Calculated properties

Formula & Space group & Case & Functional & Remark & Result & observed \\
\hline
Al$_3$PdRh$_2$ & P4/mmm & Pd-site Ni (Ni$_{\mathrm{Pd}}$), on 1 of 4 sublattice sites & DFT (r2SCAN) & - & density of states within about 0.4 eV of the Fermi energy 0.352 states/eV per atom & - \\
Sr$_4$O$_3$F$_2$(1 1 0) slab & C2/m & 10.2-Å-thick slab & DFT (PBEsol) & - & surface energy γ 1.12 J/m² & - \\
SnAsS & P-1 & - & rev-vdW-DF2 & - & average volume per atom 27.0 Å³ per atom & - \\
Fe2PdNi6 & - & (001) film, about 7 Å thick (on the ordered crystal's own axes) & DFT (r2SCAN) & - & vacuum work function 4.33 eV & - \\
GaV$_4$S$_8$(0 0 1) slab & F-43m & 4.8-Å-thick slab & r²SCAN+rVV10 & doubtful: it includes the strain energy of another functional's geometry & surface energy γ 0.43 J/m² & - \\
Ba3Mn2CoO9 & R3m & neutral Ba vacancy (site 2 of 3), 30-atom cell & DFT (PBEsol) & - & mean radial displacement of the defect's first coordination shell (positive outward) 0.024 Å; maximum displacement of a host atom from its unrelaxed position 0.230 Å & - \\
InIr$_4$Sr$_2$Sb$_3$ & C222 & Sb-site Sn (Sn$_{\mathrm{Sb}}$) (4-fold site), on 1 of 9 sublattice sites & PET-MAD-S 1.6 (machine-learned potential) & - & ΔE$_{sub}$ 0.12 eV & - \\
Sn$_3$O$_4$ & P2$_1$/c & Sn-site Ga (Ga$_{\mathrm{Sn}}$) (3-fold site), on 1 of 12 sublattice sites & rVV10 & - & net μ$_{spin}$ per cell 1 μ_B & - \\
ordered Ta$_2$Ga$_{0.5}$Al$_{0.5}$C(11-20) slab & P-6m2 & 7.7-Å-thick slab & DFT (PBEsol) & - & surface energy γ 3.03 J/m² & - \\
Sn$_2$Ag$_8$Mg & C2/m & - & DFT (PBEsol) & - & density of states within about 0.4 eV of the Fermi energy 0.271 states/eV per atom & - \\
CaGeO$_3$ perovskite & Pnma & - & DFT (LDA) & doubtful: it includes the strain energy of another functional's geometry & formation energy from the elements -2.70 eV/atom & CaGeO3 (P-1): formation enthalpy = -1280 kJ/mol, or -2.66 eV/atom (298 K, thermochemical tables) \\
Ti$_5$HfN$_5$ & C2/m & Hf-site Zr (Zr$_{\mathrm{Hf}}$), on 1 of 4 sublattice sites & r²SCAN+SOC & - & density of states within about 0.4 eV of the Fermi energy 0.465 states/eV per atom & - \\
ZnPdLa$_2$As$_2$O$_2$ & P-4m2 & As-site Se (Se$_{\mathrm{As}}$), on 1 of 8 sublattice sites & rVV10+U & - & density of states within about 0.4 eV of the Fermi energy 0.333 states/eV per atom & - \\
Ti$_2$FeO$_5$ & P-1 & O-site S (S$_{\mathrm{O}}$) (next to 2 Fe and 2 Ti), on 1 of 20 sublattice sites & DFT (r2SCAN) & - & ΔE$_{sub}$ 3.76 eV & - \\
Ir$_2$Mn$_3$Se$_8$ & C2/m & - & DFT (r2SCAN) & not the ground state & average volume per atom 22.0 Å³ per atom & - \\
HfPbK$_2$Se$_4$ & P2/m & neutral Se self-interstitial (Se$_{\mathrm{i}}$), 32-atom supercell, referenced to the pure elements & SevenNet-0 (machine-learned potential) & - & ΔE$_f$ 0.15 eV & - \\
fluorite-type Ga$_2$Au(1 1 1) slab & - & 10.5-Å-thick slab & DFT (r2SCAN) & - & vacuum work function 4.39 eV & - \\
InGa3Se3S & Pm & sheet, 1 layer & evGW0@r²SCAN & - & calculated E$_g$ 3.79 eV & - \\
LiLaPtSn & F-43m & Au substituting for Pt, 1 in 8 & DFT (r2SCAN) & - & ΔE$_{sub}$ 1.12 eV & - \\
PtSbSe & Pmn21 & - & BEEF-vdW & - & average volume per atom 23.6 Å³ per atom & - \\
VW$_3$S$_5$Se$_3$ & P3m1 & neutral vacant Se site (Va$_{\mathrm{Se}}$) (site 3 of 3), 36-site supercell & HSE06+D3(BJ) & - & net μ$_{spin}$ per cell 3.001 μ_B; max. atomic spin moment m$_s$ 1.121 μ_B & - \\
Co$_2$Mo & - & slab cut parallel to the (001) plane, ~8 Å thick ({0001} of the parent hexagonal lattice) & vdW-DF2 & - & density of states within about 0.2 eV of the Fermi energy 1.314 states/eV per atom; electron spin polarization in an energy window around E$_F$ -15.63 %; max. atomic spin moment m$_s$ 0.730 μ_B & - \\
Cu$_4$Pd(0 1 0) slab & C2/m & 5.5-Å-thick slab & DFT (PBEsol) & - & vacuum work function 4.80 eV & - \\
AlZn$_3$Ca(1 0 0) slab & I4mm & 8.3-Å-thick slab & r²SCAN+D3(BJ) & - & vacuum work function 3.86 eV & - \\
Bi$_2$PtNi & P-3m1 & - & DFT (r2SCAN) & - & density of states within about 0.4 eV of the Fermi energy 0.544 states/eV per atom & - \\
ZrGeSeTe$_3$ & Cmc2$_1$ & - & PET-MAD-S 1.6+D3(BJ) (machine-learned potential) & - & formation energy from the elements -0.71 eV/atom & - \\
Sn$_2$Co$_4$ScGe$_4$(0 0 1) slab & I-42m & 4.1-Å-thick slab & hybrid DFT (HSE06) & doubtful: it includes the strain energy of another functional's geometry & surface energy γ 1.61 J/m² & - \\
ZrNiGe & P63mc & (10-10) surface, 7.1 Å film & HSEsol & - & vacuum work function 4.71 eV & - \\
TiMn2Sb & Fm-3m & - & PBEsol+DMFT & - & largest local d moment surviving at long times in the paramagnet 0.507 μ_B; largest unscreened (instantaneous) d-shell local moment 1.958 μ_B & - \\
Y$_4$Ge$_2$N & I4/mmm & - & DFT (r2SCAN) & - & average volume per atom 22.8 Å³ per atom & - \\
AlW$_2$Ta & Immm & - & DFT (PBEsol) & - & cell parameter a 4.488 Å; lattice parameter b 4.492 Å; c-axis lattice parameter 6.283 Å; density 15.09 g/cm³; mean nearest-neighbour distance 2.739 Å; average distance between Ta and its 8 nearest neighbours 2.740 Å & - \\
Al$_3$Cu$_2$(11-20) slab & P-3m1 & 4.1-Å-thick slab & DFT (LDA) & doubtful & vacuum work function 4.39 eV & - \\